monoclinic Rh2CoLa8 in C2/m, no. 12; DFT-r2SCAN; volume per atom: 31.5 Å³/atom
orthorhombic Zn3ScCa2 in Cmmm, no. 65; DFT-r2SCAN; volume per atom: 22.1 Å³/atom
rhombohedral Al3Rb2CsF12 in R-3m, no. 166; DFT-r2SCAN; volume per atom: 15.2 Å³/atom
tetragonal Al2Au7Ag in I4/mmm, no. 139; DFT-r2SCAN; volume per atom: 18.0 Å³/atom
monoclinic Sc2YLaS4 in P2/m, no. 10; DFT-r2SCAN; volume per atom: 20.4 Å³/atom
La4Mg5Co2 in P2/m; DFT-r2SCAN; volume per atom: 27.0 Å³/atom
monoclinic Ga2AuPt in C2/m, no. 12; DFT-r2SCAN; volume per atom: 17.9 Å³/atom
monoclinic Fe8Ni3Ba2Sb2O22 in C2/m, no. 12; r2SCAN+U; volume per atom: 11.7 Å³/atom
trigonal ordered CaAuSb0.5As0.5 in P3m1, no. 156; DFT-r2SCAN; volume per atom: 23.9 Å³/atom
trigonal GdLa2Sb3 in P-3m1, no. 164; r2SCAN+rVV10; volume per atom: 33.3 Å³/atom
monoclinic Fe2TmO4 in C2/m, no. 12; r2SCAN+U; volume per atom: 12.3 Å³/atom
tetragonal PdRu in P4/nmm, no. 129; DFT-r2SCAN; volume per atom: 14.2 Å³/atom
tetragonal Ir2Nb2Y in I4/mmm, no. 139; DFT-r2SCAN; volume per atom: 20.5 Å³/atom
NiCoTeO6 in P42nm; r2SCAN+U; volume per atom: 10.1 Å³/atom
BaPtGa3 in I4mm; DFT-r2SCAN; volume per atom: 21.8 Å³/atom
rhombohedral Ra2PI in R-3m, no. 166; r2SCAN+rVV10; volume per atom: 43.5 Å³/atom
CsTiSe2 in C2/c; r2SCAN+rVV10; volume per atom: 34.4 Å³/atom
La2IrAu3Ge4 in P4mm; DFT-r2SCAN; volume per atom: 20.4 Å³/atom
cubic ZnEu in Pm-3m, no. 221; DFT-r2SCAN; volume per atom: 25.7 Å³/atom; vs measured: volume = 27.61 Å³/atom (diffraction)
orthorhombic Pt2HfScLa2 in Ibam, no. 72; DFT-r2SCAN; volume per atom: 25.2 Å³/atom
tetragonal IrRh2ScB in P4/mmm, no. 123; DFT-r2SCAN; volume per atom: 13.8 Å³/atom
monoclinic C8H13Br2NO4 in P2_1, no. 4; r2SCAN+rVV10; volume per atom: 9.9 Å³/atom
tetragonal Ga2Ir2FeMnTi2 in P-4m2, no. 115; DFT-r2SCAN; volume per atom: 14.0 Å³/atom
TbIrIn in P-62m; DFT-r2SCAN; volume per atom: 21.3 Å³/atom
Na9LaSi4S12 in C2; DFT-r2SCAN; volume per atom: 22.0 Å³/atom
Ca3Rh2Au in P4/mmm; DFT-r2SCAN; volume per atom: 20.8 Å³/atom
cubic In12AgCa4 in Im-3m, no. 229; DFT-r2SCAN; volume per atom: 25.7 Å³/atom
Ca4Cu2Zn3 in C2/m; DFT-r2SCAN; volume per atom: 23.4 Å³/atom
hexagonal PtCo4Fe in P6/mmm, no. 191; DFT-r2SCAN; volume per atom: 11.9 Å³/atom
orthorhombic Na3HF2 in Immm, no. 71; DFT-r2SCAN; volume per atom: 12.6 Å³/atom
CsHgBr2F in P21/m; r2SCAN+rVV10; volume per atom: 29.8 Å³/atom
trigonal ScLi2RbSb2 in P-3m1, no. 164; r2SCAN+rVV10; volume per atom: 26.6 Å³/atom